Calculated properties

Task: estimate the BEEF-vdW result for Cs5KSb2 (P-6m2) (on the lattice of Cs5KBi2).
Answer: calculated E_g 0.0 eV

Task: estimate the DD-RSH-CAM result for C6H4N2Se (P2_1/c).
Answer: calculated E_g 5.9 eV

Q: What does DD-RSH-CAM give for HfSSe (P6_3mc) ([1-100] axis strained by +1.5%, remaining dimensions unchanged)?
A: The calculated E_g is 1.5 eV.

Q: What does HSE06 give for CsGaSe3 (Cc)?
A: The calculated E_g is 2.8 eV.
Experimentally, CsGaSe3 (P21/c) has an optical gap of 2.17 eV (at an unstated temperature, by diffuse reflectance, on a powder).

Task: estimate the HSE06 result for Hf2ZrNi4Si4 (Immm) ([001] axis strained by +2%, remaining dimensions unchanged).
Answer: calculated E_g 0.0 eV

Task: estimate the r2SCAN result for CrGeAl2 (I4/mmm) (sheared by +1.8% between the [100] and [001] axes).
Answer: calculated E_g 0.0 eV

Q: What does HSE06 give for BaCoSn3 (I4mm) (sheared by +3.6% between the [110] and [001] axes)?
A: The calculated E_g is 0.0 eV.

Task: estimate the r2SCAN result for CaS2 (P-3m1).
Answer: calculated E_g 0.0 eV

Task: estimate the AM05 result for W2Co3Al3 (P4mm).
Answer: calculated E_g 0.0 eV

Task: estimate the LDA result for Xe (Fm-3m).
Answer: calculated E_g 5.8 eV
Experiment gives Xe (solid, Fm-3m) a band gap of 9.33 eV.

Q: What does PBEsol+DMFT give for Mn3PtPdNi7 (Pmmm) (at 3 GPa)?
A: The calculated E_g is 0.0 eV.

Q: What does LC-ωPBE give for SrAuO2 (C2/m)?
A: The calculated E_g is 7.9 eV.

Q: What does r²SCAN+rVV10 give for Cs2ScAgF6 (Fm-3m)?
A: The calculated E_g is 4.1 eV.

Task: estimate the HISS+SOC result for Sr4Ni3P (Pmm2).
Answer: calculated E_g 0.0 eV

Q: What does HSE06 give for Li4MnVP3O12 (P1)?
A: The calculated E_g is 2.6 eV.

Q: What does HISS give for TaNb2Cr2N5 (Imm2)?
A: The calculated E_g is 0.0 eV.

Q: What does WC give for MnTe (P6_3/mmc)?
A: The calculated E_g is 0.0 eV.
Experiment gives it a band gap of 1.3 eV (roughly, an indirect gap, at liquid-helium temperature, on a bulk sample).

Task: estimate the rev-vdW-DF2 result for O (C2/m) (at 6 GPa).
Answer: calculated E_g 0.7 eV

Q: What does PBEsol+DMFT give for LuMoO4 (I4_1/amd)?
A: The calculated E_g is 0.0 eV.

Q: What does r²SCAN+rVV10 give for RhNi7 (Fm-3m)?
A: The calculated E_g is 0.0 eV.

Q: What does TASK give for Li2HPS4 (P1)?
A: The calculated E_g is 3.6 eV.

Q: What does PBEsol give for Co2Pt2PdNi (P4mm) (-1.5% equibiaxial strain in (001))?
A: The calculated E_g is 0.0 eV.

Task: estimate the optPBE-vdW result for CaMgSn2Al (I-4m2) (on the lattice of CaMgGa2Al).
Answer: calculated E_g 0.0 eV

Task: estimate the r²SCAN+D3(BJ) result for CH7N7O4 (Pc) (-0.75% biaxial strain in the (001) plane).
Answer: calculated E_g 2.5 eV